| compound | symmetry | system | functional | remark | result | observed |
|---|---|---|---|---|---|---|
| RbLiMoO4 | P31c | - | HSE06 | - | theoretical minimum direct band gap 6.273 eV | - |
| plutonium disilicide | P6/mmm, hexagonal | - | MACE-MPA-0 (machine-learned potential) | not the ground state | volume per atom 18.5 Å^3/atom | PuSi2 (I41/amd): volume 17.99 Å³/atom (diffraction) |
| Al$_2$CoRh$_2$MnTi$_2$ | P-4m2, tetragonal | - | PET-OMat-S (machine-learned potential) | - | heat of formation -0.76 eV per atom | - |
| Ti$_3$Nb$_3$Ge$_4$ (titanium niobium germanide) | Amm2, orthorhombic | +2% biaxial strain in the (001) plane | PBEsol | - | density of electronic states g(E) within roughly 0.2 eV on either side of the Fermi level 0.406 states/eV per atom; E(ε) − E(0) 11.10 meV/atom; average in-plane stress (tensile positive) 5.544 GPa | - |
| Ca$_3$Mn$_2$FeO$_9$ (calcium manganese iron oxide) | P3m1, trigonal | on the lattice of Sr3Mn2FeO9 | HSE06 | - | net magnetization 0.27 μB/atom | - |
| In3B2Sb5 | I-4m2 | - | r2SCAN | - | heat of formation 0.22 eV per atom | - |
| Ag$_2$SrGeS$_4$ | Pmn2$_1$, orthorhombic | +3% biaxial strain in the (100) plane, other dimensions held | PBEsol | - | theoretical bandgap energy 1.10 eV | unstrained Ag2SrGeS4 (tetragonal Ag2BaGeS4 type, I-42m): band gap 1.73 eV (powder, diffuse reflectance) |
| Hf3TiCu6 | Amm2 | on the lattice of Hf3TiPt6 | PBEsol | - | density of electronic states g(E) within roughly 0.2 eV on either side of the Fermi level 0.838 states/eV per atom; DOS spin polarization near E$_F$ 0.24 %; largest single-site spin moment (m$_{max}$) 0.502 μB | - |
| Ge$_6$Se$_5$ | C2/m, monoclinic | - | MACE-MPA-0 (machine-learned potential) | - | heat of formation -0.08 eV per atom | - |
| Co-Ni-Cu-Al compound Co$_2$NiCu$_2$Al$_5$ | Cm, monoclinic | - | r2SCAN | - | heat of formation -0.35 eV per atom | - |
| magnesium dicarbide | P4$_2$/mnm, tetragonal | +1.5% biaxial strain in the (110) plane | r2SCAN | - | volume per atom 13.0 Å^3/atom | - |
| La6GdSe8 | #225 | (001) biaxial strain, ε∥ = -3.6%, ε⊥ = 0 | r2SCAN | - | density of electronic states g(E) within roughly 0.4 eV on either side of the Fermi level 0.496 states/eV per atom; DOS spin polarization near E$_F$ -0.82 %; largest single-site spin moment (m$_{max}$) 7.113 μB; E(ε) − E(0) 45.42 meV/atom; average in-plane stress (tensile positive) -7.560 GPa | - |
| Nb$_3$B$_4$ (niobium boride) | Immm, orthorhombic | +1% biaxial strain in the (100) plane | PET-OMat-S (machine-learned potential) | - | E(ε) − E(0) 3.383 meV/atom; average in-plane stress (tensile positive) 5.069 GPa | - |
| Li$_2$SOH$_2$ | Pm, monoclinic | - | DSH | - | theoretical bandgap energy 6.29 eV | - |
| Zn-Co-Sn compound Zn$_2$CoSn | P6$_3$/mmc, hexagonal | - | PBEsol | - | density of electronic states g(E) within roughly 0.2 eV on either side of the Fermi level 0.357 states/eV per atom | - |
| Zr$_3$Hf$_3$GeSi$_2$ | P-62m, hexagonal | - | PET-OMat-S (machine-learned potential) | - | softest optical mode frequency at q = 0 (negative if unstable) 77.57 cm-1 | - |
| La-Rh-Ga compound LaRh$_2$Ga$_2$ | P4/nmm, tetragonal | - | r²SCAN+rVV10 | - | heat of formation -0.88 eV per atom | - |
| SrNiRuGe$_2$ (strontium nickel ruthenium germanide) | I-4m2, tetragonal | -0.8% biaxial strain in the (100) plane | PBEsol | - | volume per atom 17.8 Å^3/atom | - |
| Mg$_3$CdSn$_2$O$_6$ (magnesium cadmium tin oxide) | P4mm, tetragonal | - | MACE-MPA-0 (machine-learned potential) | doubtful: it includes the strain energy of another functional's geometry | heat of formation -1.75 eV per atom | - |
| Al$_2$PAs | P1, triclinic | - | GFN1-xTB (tight binding) | - | volume per atom 21.4 Å^3/atom | - |
| Fe$_2$CdSi (iron cadmium silicide) | P4/mmm, tetragonal | - | MACE-MPA-0 (machine-learned potential) | - | Voigt–Reuss–Hill shear modulus 48.70 GPa; E$_{Hill}$ 121.7 GPa; C$_{11}$ 113.5 GPa; C$_{12}$ 47.04 GPa; C$_{13}$ 71.29 GPa; C$_{33}$ 138.2 GPa | - |
| Ti-Ta-Ir-Ni compound TiTaIrNi$_5$ | Pmm2, orthorhombic | -1.5% biaxial strain in the (010) plane, other dimensions held | r2SCAN | doubtful: the average over energy may be far from the value at the Fermi level itself, and can even change the other way | density of electronic states g(E) within roughly 0.2 eV on either side of the Fermi level 0.293 states/eV per atom | - |
| SrZn2O3 | Immm | - | r2SCAN | - | heat of formation -2.09 eV per atom | - |
| CoFeCaSiGe | P4mm, tetragonal | - | vdW-DF2 | - | net magnetization 0.17 μB/atom | - |